At the DFT-PBEsol level, Co3Ni2Ag (P-6m2) shows a unit-cell parameter a of 2.548 angstrom, a c-axis length of 12.32 angstrom, a volumetric mass density of 9.641 g/cm³, a mean NN distance of 2.443 angstrom and a minimum atomic pair distance r_min of 2.419 angstrom.

According to DFT-PBEsol, Hf2Se10Ti2V (C2/m) has a total magnetic moment per atom of 0.1 μ_B/atom.

At the r2SCAN+rVV10 level, RuNi4Al5 (P4/mmm) shows a DOS within ~0.2 eV of EF of 0.464 states/eV per atom.

At the HSEsol level, the point defect Ru_Cu in orthorhombic CuO2Sr (1 of 8 replaced) shows a largest atomic spin magnetic moment of 1.861 Bohr magnetons.

According to r2SCAN+rVV10, Ge2BiSb3Te8 (Cm) (remark: doubtful: it includes the strain energy of another functional's geometry) has an E_f of -0.1 eV per atom.

At the HSE12s level, the point defect Cu_i^{×} in AuSbSn (F-43m) (supercell size: 24 atoms) shows a DOS within ~0.4 eV of EF of 0.299 states/eV per atom.

At the PET-OMAD-S (machine-learned potential) level, the (11-20) face of InSn2Te3 (P-3m1) (film thickness 8.8 Å) shows a surface energy σ of 0.3 J/m2.

According to DFT-PBEsol, the (110) face of chalcopyrite CuGaSe2 (film thickness 4.0 Å) has an EA of 3.7 eV. As measured, CuGaSe2 (I-42d) has an electron affinity of 4 eV.

At the rVV10 level, the (110) face of H6PtRb2 (Fm-3m) (film thickness 8.9 Å) shows an EA of 1.8 eV.

According to PET-OMat-S (machine-learned potential), the (100) face of AuSn (Pnma) (film thickness 8.7 Å) has a surface energy σ of 0.6 J/m2.

At the DFT-HSE06 level, the (11-20) surface of InAl2BAs4 (R3m) (5.9 Å film) shows a calculated band gap of 0.6 eV.

According to HISS, a 2D slab of Ga4In2SeTe5 (Cm) (2 layers thick) has an average electron effective mass of 0.26 m₀.

According to HSE06+D3, HfPt2S2Se4 (C2/m) has a calculated minimum direct band gap of 1.870 eV.

At the DFT-HSE06 level, the (0001) face of Al4Ir2Mn (R-3m) (film thickness 20.1 Å) shows a total magnetic moment per atom of 0.5 μ_B/atom.

According to DFT-PBEsol, the (110) face of MoReS2Te2 (Imm2) (film thickness 10.0 Å) has a calculated minimum direct band gap of 0.307 eV.

According to DFT-PBEsol, the (11-20) face of CY2 (P-3m1) (film thickness 5.3 Å) has an E_vac − EF of 2.9 eV. When CY2 (R-3m) is measured, the work function is 2.9 eV (polycrystal, photoelectron spectroscopy).